GdSn3 [Pm-3m] was studied in MACE-MPA-0 (machine-learned potential) (remark: not the ground state; without LO-TO splitting), where its highest zone-center phonon frequency equals 123 cm⁻¹.

Within HSE06, NiHfC₂ [P4/nmm] (remark: without LO-TO splitting) is found to have a highest zone-center phonon frequency of 1288 cm⁻¹.

AuSbS [C2/m] was studied in PET-OMAD-S (machine-learned potential) (remark: without LO-TO splitting), where its highest zone-center phonon frequency equals 258 cm⁻¹.

Within MACE-MPA-0+D3(BJ) (machine-learned potential), RbKCdO2 [I4mm] (remark: without LO-TO splitting) is found to have a highest zone-center phonon frequency of 621 cm⁻¹.

Sn2GeS3 [C2/c] was studied in SevenNet-0 (machine-learned potential) (remark: without LO-TO splitting), where its highest zone-center phonon frequency equals 252 cm⁻¹.

NiHf₃O [Cmcm] was studied in GGA-PBEsol (remark: without LO-TO splitting), where its highest zone-center phonon frequency equals 433 cm⁻¹.

C6H14O5 [C2] (at 4.5 GPa) was studied in r²SCAN+D3(BJ) (remark: without LO-TO splitting), where its highest zone-center phonon frequency equals 3307 cm⁻¹.

Al₈Ni₂Co [P1̄] was studied in GGA-PBEsol (remark: doubtful: it relaxed to a cell whose proportions differ from the given one's by over 8%; without LO-TO splitting), where its highest zone-center phonon frequency equals 408 cm⁻¹.

Within MACE-MPA-0 (machine-learned potential), TaNa₃Se₄ [I4̄2m] (remark: without LO-TO splitting) is found to have a highest zone-center phonon frequency of 261 cm⁻¹.

ordered Cs₂Na₀.₅Li₀.₅BP₂ [Cm] was studied in SevenNet-l3i5 (machine-learned potential) (remark: without LO-TO splitting), where its highest zone-center phonon frequency equals 1093 cm⁻¹.

vacancy-ordered double perovskite cesium chloroplatinate was studied in GGA-PBEsol (remark: without LO-TO splitting), where its highest zone-center phonon frequency equals 334 cm⁻¹. Experimentally, Cs2PtCl6 (Fm-3m) has a highest zone-centre phonon of 335 cm⁻¹ (powder, Raman).

Ag₂Nb [Immm] was studied in vdW-DF2 (remark: without LO-TO splitting), where its highest zone-center phonon frequency equals 148 cm⁻¹.

Within PET-OMat-S (machine-learned potential), MnRu [Pm-3m] (remark: without LO-TO splitting) is found to have a highest zone-center phonon frequency of 221 cm⁻¹.

Li₅PTe [P4/mmm] was studied in GGA-PBEsol (remark: without LO-TO splitting), where its highest zone-center phonon frequency equals 452 cm⁻¹.

Within PET-OMat-S (machine-learned potential), Os₃MnHf₂ [R3̄m] (remark: without LO-TO splitting) is found to have a highest zone-center phonon frequency of 283 cm⁻¹.

Within PET-OMat-S (machine-learned potential), ordered Zr₀.₅Ti₀.₅C [P3̄m1] (remark: without LO-TO splitting) is found to have a highest zone-center phonon frequency of 680 cm⁻¹.

Ga₂Cu₂Sr [P4/nmm] was studied in GGA-PBEsol (remark: without LO-TO splitting), where its highest zone-center phonon frequency equals 206 cm⁻¹.

Within PET-OMat-S (machine-learned potential), AlZnNb₄C₂ [P6̄m2] (remark: without LO-TO splitting) is found to have a highest zone-center phonon frequency of 634 cm⁻¹.

potassium hexafluoroaluminate [R3̄] was studied in PET-MAD-S 1.6+D3(BJ) (machine-learned potential) (remark: without LO-TO splitting), where its highest zone-center phonon frequency equals 571 cm⁻¹.

Within GGA-PBEsol, InAl5As3Bi3 [P3m1] (remark: without LO-TO splitting) is found to have a highest zone-center phonon frequency of 349 cm⁻¹.

Within GGA-PBEsol, MnCu₂SiSSe₃ [Cm] (remark: without LO-TO splitting) is found to have a highest zone-center phonon frequency of 449 cm⁻¹.

Within GGA-PBEsol, AlRbP [C2/m] (remark: without LO-TO splitting) is found to have a highest zone-center phonon frequency of 354 cm⁻¹.

HfTa2CrC3 [R3m] was studied in PET-OMat-S (machine-learned potential) (remark: without LO-TO splitting), where its highest zone-center phonon frequency equals 706 cm⁻¹.

Within rigid-ion Morse (force field), SnAl₂MgO₆ [R3] (remark: without LO-TO splitting) is found to have a highest zone-center phonon frequency of 833 cm⁻¹.

Co4AgNiAl2 [Cmmm] was studied in EAM (force field) (remark: without LO-TO splitting), where its highest zone-center phonon frequency equals 329 cm⁻¹.

Nb₂CaLi₂O₇ [I4/mmm] was studied in SevenNet-0 (machine-learned potential) (remark: without LO-TO splitting), where its highest zone-center phonon frequency equals 756 cm⁻¹.

Co₂Pd₃ [Cmmm] was studied in PET-OMat-S (machine-learned potential) (remark: without LO-TO splitting), where its highest zone-center phonon frequency equals 251 cm⁻¹.

Within HISS, Sr₂AsBr [R3̄m] (remark: without LO-TO splitting) is found to have a highest zone-center phonon frequency of 162 cm⁻¹.

Ga2AlAsSe3 [Cm] was studied in PET-MAD-S 1.6 (machine-learned potential) (remark: without LO-TO splitting), where its highest zone-center phonon frequency equals 411 cm⁻¹.

Within SevenNet-0 (machine-learned potential), LuAuOS [Cmme] (remark: without LO-TO splitting) is found to have a highest zone-center phonon frequency of 498 cm⁻¹.

ordered Hf₀.₅Zr₀.₅Ag₄ [C2/m] was studied in GGA-PBEsol (remark: without LO-TO splitting), where its highest zone-center phonon frequency equals 215 cm⁻¹.

Within rVV10, C₃H₉ISn [P2₁/m] (remark: without LO-TO splitting) is found to have a highest zone-center phonon frequency of 3075 cm⁻¹.